DFT results

crystal; space group; system; method; remark; result; experiment
NbScO4; #115; -; DFT (r2SCAN); doubtful; electron band mass 0.68 m₀; -
anhydrite III (CaSO4); #180; -; DFT (PBEsol); -; computed bandgap 5.90 eV; -
atokite (SnPd3); -; uniaxially strained by -0.5% along [111]; DFT (PBE); -; computed bandgap 0.00 eV; -
WC-type MoN; -; -; PBE+D3(BJ); -; volume 10.0 A^3/atom; MoN (P63mc): volume = 10.01 Å³/atom (diffraction)
AlGaNSb; #156; -; r2SCAN+rVV10; -; volume 18.8 A^3/atom; -
PtPdSi2; #11; uniaxially strained by -0.5% along [010]; DFT (PBEsol); -; volume 14.7 A^3/atom; -
Sc2YN3; #12; +0.5% biaxial strain parallel to (100); DFT (PBE); -; "maximum first-shell Sc–neighbour separation r_max 2.338 Å; relative change in the (100) interplanar spacing -0.213 %"; -
tetragonal Ruddlesden-Popper Sr3Hf2O7; I4/mmm; -1.6% biaxial strain in the (001) plane; DFT (PBE); -; computed bandgap 3.86 eV; -
Al3P2As; #44; uniaxially strained by -2.25% along [001]; DFT (PBEsol); -; low-frequency dielectric constant 10.8; -
Hf5As5O2; #12; -; MACE-MPA-0 (machine-learned potential); -; bulk modulus 123 GPa; -
GaCoW2; #225; -; PET-OMat-S (machine-learned potential); -; "C11 121.4 GPa; C12 294.4 GPa; C44 82.18 GPa"; -
rock-salt PbS; -; uniaxially strained by +4.5% along [110]; PW91; -; volume 27.4 A^3/atom; unstrained PbS (Fm-3m): volume = 26.15 Å³/atom (diffraction)
GaTi6BSb; #174; external pressure of 4 GPa; DFT (r2SCAN); -; volume 15.5 A^3/atom; -
SnGaFe6; #187; -; DFT (PBEsol); -; magnetic moment 1.60 μ_B/atom; -
NbHfCN; #123; +1% biaxial strain parallel to (001); SevenNet-0 (machine-learned potential); without LO-TO splitting; top zone-centre optical mode 472 cm⁻¹; -
SrCd2P2; P-3m1; -; DFT (PBE); -; volume 24.7 A^3/atom; -
α-Fe; -; -; DFT (PBEsol); -; magnetic moment 2.20 μ_B/atom; saturation moment per atom = 2.2 μB (bcc)
PtCoBaAs2; #119; -; PW91; "not the ground state; doubtful: it includes the strain energy of another functional's geometry"; formation enthalpy -0.58 eV atom⁻¹; -
HgZnTe2; R-3m; -; rSCAN; -; "electronic density of states near the Fermi level (within about 0.2 eV) 0.562 states/eV per atom; mean Fermi velocity ⟨vF⟩ 5.972 10⁵ m/s"; -
Sn4AuPd6Ag; #12; -1% biaxial strain parallel to (001); DFT (PBEsol); -; volume 16.8 A^3/atom; -
MoSi3C4; P3m1; -; TPSS; -; electronic density of states near the Fermi level (within about 0.2 eV) 0.240 states/eV per atom; -
ZnMgSSe; #156; external pressure of 3 GPa; DFT (r2SCAN); -; volume change -4.307 %; -
TiMnTlO4; #62; -; PBE+U; -; "unit-cell parameter a 12.27 Å; b lattice parameter 2.985 Å; lattice constant c 10.90 Å"; -
SnSi3; R3m; +0.5% uniaxial strain along [11-20]; DFT (PBEsol); without LO-TO splitting; top zone-centre optical mode 463 cm⁻¹; -
S; #154; -; DFT (r2SCAN); without LO-TO splitting; top zone-centre optical mode 490 cm⁻¹; S (orthorhombic S8, Fddd): highest zone-centre phonon = 470 cm⁻¹ (powder, Raman)
In5AsSb4; #160; -; DFT (PBE); -; volume 35.1 A^3/atom; -
PtVSe4; #10; -; DFT-LDA; -; "electronic density of states near the Fermi level (within about 0.2 eV) 0.509 states/eV per atom; spin polarization ratio near the Fermi energy 64.63 %; highest spin magnetic moment among all atomic sites 1.184 μ_B"; -
cubic CdCsCl3; -; -3% biaxial strain parallel to (001); DFT (PBE); -; "density 4.015 g/cm^3; nearest-neighbor distance averaged over all atoms 2.825 Å; minimum first-shell distance around Cl 2.583 Å; maximum first-shell Cl–neighbour separation r_max 2.726 Å; relative change in the (001) interplanar spacing 2.402 %"; unstrained CdCsCl3 (P63/mmc): density = 3.96 g/cm³ (single crystal, measured density)
SnRb2F6; #147; shear strain of +1.8% between the [0001] and [1-100] directions; HSE06@PBE; -; computed Eg (direct) 7.492 eV; -
NbV2Si6; C222; at 4 GPa; MACE-MPA-0 (machine-learned potential); -; volume 13.1 A^3/atom; -
Zn3Sr2BaO6; #5; -; revPBE; -; formation enthalpy -1.93 eV atom⁻¹; -
Pt2BC2; #139; -; SevenNet-l3i5 (machine-learned potential); -; min. optical phonon freq. at Γ (imag. as negative) -361.3 cm⁻¹; -